Computed values

formula; symmetry; system; method; volume [Å³/atom]; measured
Al2GeS; I-42d; -; r²SCAN; 22; -
eta-Fe5Si3; -; -; r²SCAN; 11; volume 11.58 Å³/atom (diffraction)
orthorhombic CsCu2NbTe4 (cesium copper niobium telluride); Pna21; -; r2SCAN+rVV10; 32; -
Pt7Ge; Fm-3m; -; GGA-PBEsol; 15; -
rhombohedral Sr2Te (strontium telluride); R-3m; -; vdW-DF3-opt2; 44; -
tetragonal CdBeSe2 (cadmium beryllium selenide); P-4m2; -; r2SCAN+rVV10; 22; -
cubic Y3InN (yttrium indium nitride); Pm-3m; -; r2SCAN+rVV10; 22; -
monoclinic BaSe2S; P21; -; r²SCAN; 28; -
monoclinic Ba7Sr8CuO16 (barium strontium copper oxide); C2/m; -; r2SCAN0; 18; -
monoclinic Cd24Zn7RuO32 (cadmium zinc ruthenium oxide); Cm; -; r²SCAN; 15; -
Zr2Zn3Al; Pmm2; -; r2SCAN+rVV10; 17; -
monoclinic ScTa5C5 (scandium tantalum carbide); Cm; spin polarisation off; r²SCAN; 12; -